First-principles data

Crystal & Symmetry & Case & measured & Theory & Remark & Result \\
\hline
WPd$_{3}$Cu$_{2}$ & No. 123 & biaxially strained by +2% in the (001) plane, cell otherwise fixed & - & EAM (force field) & - & elastic strain energy 11.13 meV per atom; average of the two in-plane principal stresses (tension taken as positive) 5.863 GPa \\
TlUF6 & R-3 & - & - & DFT (r2SCAN) & - & maximum spin magnetic moment on a single atom 0.875 Bohr magnetons \\
PbHgSSe & No. 156 & - & - & PET-OMat-S (machine-learned potential) & - & mean atomic volume 33.2 Å³ per atom \\
CrBrI$_{2}$ & No. 63 & - & - & N12-SX & not the ground state & maximum spin magnetic moment on a single atom 2.855 Bohr magnetons \\
NaSe & No. 64 & - & - & WC & - & calculated smallest valence-to-conduction band gap at the same k-point 1.012 eV \\
spinel MgCo$_{2}$O$_{4}$ & - & - & - & hybrid DFT (HSE06) & - & calculated E$_{gap}$ 4.17 eV \\
Pb$_{2}$TiO$_{4}$ & No. 139 & external pressure of 12 GPa & - & hybrid DFT (HSE06) & - & calculated E$_{gap}$ 2.23 eV \\
Sr$_{2}$TaNO$_{3}$ & No. 71 & -1.5% (001) biaxial strain & - & PET-OMat-S (machine-learned potential) & - & elastic strain energy 6.590 meV per atom; average of the two in-plane principal stresses (tension taken as positive) -4.862 GPa \\
VPt$_{2}$SSe$_{5}$ & No. 156 & - & - & DFT (PBEsol) & doubtful: it includes the strain energy of another functional's geometry & formation enthalpy -0.45 eV/atom \\
MgPb$_{2}$I$_{6}$ & No. 12 & - & - & rev-vdW-DF2 & - & electron band mass 0.44 m0 \\
Nb$_{3}$Co$_{3}$Pt$_{2}$ & No. 25 & at the lattice parameters of Mo$_{3}$Co$_{3}$Pt$_{2}$ & - & hybrid DFT (HSE06) & - & calculated E$_{gap}$ 0.00 eV \\
Zn$_{2}$AlPN$_{4}$ & No. 82 & - & - & MACE-MPA-0 (machine-learned potential) & - & minimum optical phonon frequency ω$_{min}$ at the Γ point (imaginary modes negative) 153.0 1/cm \\
NiTaF$_{6}$ & No. 225 & - & - & MACE-MPA-0 (machine-learned potential) & - & mean atomic volume 15.8 Å³ per atom \\
C$_{4}$H$_{10}$N$_{2}$O$_{4}$ & No. 19 & external pressure of 8 GPa & C4H10N2O4 (P212121) at ambient pressure: volume 8.11 Å³/atom (diffraction) & DFT (LDA) & - & mean atomic volume 6.3 Å³ per atom \\
ScGeBiTe4 & - & sheet, +1.5% biaxial strain in its plane & - & MACE-MPA-0 (machine-learned potential) & - & elastic strain energy 2.653 meV per atom; average in-plane stress (tensile positive) 1.223 N/m \\
BiSbO4 & I41/amd & on the lattice of BiVO4 & - & PET-MAD-S 1.6 (machine-learned potential) & - & c$_{44}$ 26.79 GPa; polycrystalline Poisson's ratio ν (Hill average) 0.425; longitudinal acoustic velocity (polycrystalline average) 5.529 km/s; shear sound speed (polycrystalline) 1.992 km/s; Debye temperature (elastic) 277.8 K \\